DFT results

compound, space group, case, measured, theory, remark, volume [Å³ per atom]
MgGa2GeN4, #82, +0.75% biaxial strain parallel to (001), -, DFT-PBE, -, 12.2
In3PAs2, #186, -, -, PET-OMat-S (machine-learned potential), -, 28.6
Li12Mn4SO11, Amm2, -, -, DFT-PBEsol, not the ground state, 10.5
Mo5Co3Pt2, P4/mmm, -, -, MACE-MPA-0 (machine-learned potential), -, 14.0
ThCr2Si2-type SrPd2Sb2, -, +0.75% biaxial strain parallel to (001), -, DFT-PBE, -, 24.8
tetragonal WSi2, I4/mmm, -, volume 13.48 Å³/atom (diffraction), MACE-MPA-0 (machine-learned potential), -, 13.5
PtSeS, #156, +1.5% biaxial strain parallel to (0001), -, r²SCAN+D3(BJ), -, 19.8
MgZn3Te4, Pmm2, -, -, LAK, -, 31.2
Ni4GeSi3, Pm, -, -, DFT-PBE, -, 12.6
In4As3Sb, #7, -, -, DFT-PBEsol, -, 29.8
SnGe3SSe3, #160, -, -, DFT-PBE, -, 24.0
Ir3Ge7-type Mo3Sb7, -, pressurized to 2 GPa, -, DFT-r2SCAN, -, 21.9